First-principles data

monoclinic Bi2 O10 Se3 (space group No. 15), Co at the Bi position, site fraction 1/4
functional: HISS
calculated largest spacing between adjacent energy levels near the Fermi level: 3.223 eV
calculated HOMO-LUMO energy gap ΔE_HL: 3.223 eV
total magnetic moment per cell: 4 μB
max. atomic spin moment m_s: 3.188 μB

monoclinic Ag1 Cs1 P1 Se3 (space group No. 14), Ge at the P position, site fraction 1/4
functional: HSE06 hybrid DFT
calculated largest spacing between adjacent energy levels near the Fermi level: 2.428 eV
calculated HOMO-LUMO energy gap ΔE_HL: 0.000 eV
observed: undoped Ag1 Cs1 P1 Se3 (P21/c): band gap = 2.55 eV (powder, 295 K, diffuse reflectance)

scandium oxychloride, Te at the Cl position in a sheet, site fraction 1/8
functional: HISS
calculated largest spacing between adjacent energy levels near the Fermi level: 2.177 eV
calculated HOMO-LUMO energy gap ΔE_HL: 1.907 eV
total magnetic moment per cell: 1 μB
max. atomic spin moment m_s: 0.606 μB

rhombohedral ordered ZnS0.6Te0.4 (space group No. 160), Bi at the S position (site 3 of 3), site fraction 1/12
functional: PBEsol0
remark: doubtful: the run may have ended in a false, metastable or unconverged electronic or spin state
calculated largest spacing between adjacent energy levels near the Fermi level: 1.219 eV
calculated HOMO-LUMO energy gap ΔE_HL: 0.000 eV
total magnetic moment per cell: 0.000 μB
max. atomic spin moment m_s: 0.048 μB